DFT results

MnPd11 [Immm], spins alternating (110) planes
functional: DFT (PBEsol)
magnetic moment per atom: 0.00 Bohr magnetons per atom

Sr$_{3}$NiNb$_{2}$O$_{9}$ [P$\bar{3}$m1]
functional: hybrid DFT (HSE06)
magnetic moment per atom: 0.13 Bohr magnetons per atom

Mn3FeB3C [Pm], +1.6% biaxial strain in the (001) plane
functional: DFT (PBEsol)
magnetic moment per atom: 0.78 Bohr magnetons per atom

Rb$_{2}$MgMnF$_{6}$ [P4/mmm], +1.5% biaxial strain in the (001) plane
functional: DSH
remark: not the ground state
magnetic moment per atom: 0.50 Bohr magnetons per atom

V$_{2}$Cu$_{3}$Ni$_{3}$ [Pmmm], +1.2% uniaxial strain along [010]
functional: TASK
magnetic moment per atom: 0.66 Bohr magnetons per atom

Ti$_{8}$Co$_{7}$Ir [I4/mmm], at 4 GPa
functional: hybrid DFT (HSE06)
magnetic moment per atom: 0.44 Bohr magnetons per atom

Hf$_{4}$NbCrN$_{6}$ [Amm2]
functional: DFT (PBEsol)
remark: doubtful: two programs disagree under PBEsol
magnetic moment per atom: 0.22 Bohr magnetons per atom

paramelaconite (Cu$_{4}$O$_{3}$), -2.4% biaxial strain in the (110) plane
functional: hybrid DFT (HSE06)
magnetic moment per atom: 0.29 Bohr magnetons per atom

RbMnS2 [I-4m2]
functional: SCAN
remark: not the ground state
magnetic moment per atom: 1.00 Bohr magnetons per atom

NdSH [P4/nmm]
functional: LDA (VWN)
magnetic moment per atom: 1.01 Bohr magnetons per atom

MnCo$_{3}$ [P6$_{3}$/mmc], +2% biaxial strain in the (0001) plane, other dimensions held
functional: DFT (r2SCAN)
magnetic moment per atom: 2.26 Bohr magnetons per atom
expt.: unstrained Co0.75Mn0.25 (alloy, Fm-3m): saturation moment per atom 0.5 μB (magnetisation)

TiTaFeIr [F-43m]
functional: r2SCAN+rVV10
magnetic moment per atom: 0.41 Bohr magnetons per atom